Computed values

## CdCl2-type magnesium chloride
r2SCAN+rVV10 results
ΔE_f: -2.2 eV atom⁻¹
measured: formation enthalpy -641.3 kJ/mol (chlormagnesite, 298.15 K)

## PrYCo2I in P-6m2
PBEsol results
weighted surface energy γ̄ (Wulff shape): 0.77 J m-2
relative area of the most exposed facet family in the Wulff construction: 55 %
flatness of the crystal's equilibrium form: 2.67
elongation of the equilibrium crystal habit: 1
sphericity of the Wulff shape: 0.79
energy of formation of a 5 nm nanocrystal: -0.429 eV atom⁻¹

## (110) Pd4P surface in P-42_1c
r2SCAN results
surface energy: 1.4 J m-2

## CsPaO3 in C2/m
r2SCAN+rVV10 results
mass density: 6.33 g/cm3
cohesive energy E_c: 6.51 eV atom⁻¹

## GeSi6C7 in Cmc21, (010) surface
r2SCAN results
semilocal ionization energy: 5.44 eV
electron affinity χ from a semilocal functional: 2.92 eV

## 4H polytype of SiC containing 10^19.85 Al dopant atoms/cm³ after growth at 1600 °C with anion share 0.7
Our DFT code (r2SCAN) results
log10 of the hole concentration in cm⁻³: 19.18
acceptor energy level: 0.160 eV
log10 of the solid solubility limit in atoms/cm³: 20.01
μ − μ_sat: -0.119 eV

## PaOs3 in Pm-3m
PBE results
mass density: 19.70 g/cm3
energy above the convex hull of competing phases: 102 meV/atom
cohesive energy E_c: 8.17 eV atom⁻¹
DOS at E_F: 1.08 per eV per atom

## 1.15-micron-thick GeSi with 1E15/cm³ doping
VASP (mBJ) results
reverse bias at breakdown: 33.9 V
electron drift velocity at breakdown: 0.780 10⁷ cm/s
field for a hole ionization rate of 10⁴ cm⁻¹: 0.316 MV/cm

## (112) Ni2IrZn2 surface in C2/m
r2SCAN results
remark: on (112), next to Ir and Ni
r2SCAN dissociative adsorption energy of CH4 (adjacent fragments): -0.21 eV

## SnRu6Mo12Se24 in P-1
r2SCAN+rVV10 results
net spin moment: 0.0 μB/atom

## Lu6Ge4O17 in P2/c
r2SCAN results
donor level depth E_C − E_D (hydrogenic model): 75.27 meV
hydrogenic donor radius: 9.4 Å
static relative permittivity ε_r screening a point charge: 10.3

## CsBaRh4Ge4 in P4/nmm
r2SCAN results
cell volume per atom: 23 Å³/atom

## KYS2 in R-3m
the study of doping limits (r2SCAN, against HSE06's band edges) results
p-type pinning level E_pin − E_VBM: 0.23 eV
n-type pinning energy below the CBM: -0.77 eV

## (010) KNb2S4 surface in Pmm2
r2SCAN results
workfunction: 1.1 eV

## sodium molybdate in Fd-3m
r2SCAN results
net spin moment: 0.0 μB/atom

## CaMg2Sb2 in P-3m1
r2SCAN+rVV10 results
cell volume per atom: 28 Å³/atom
measured: volume 28.51 Å³/atom (diffraction)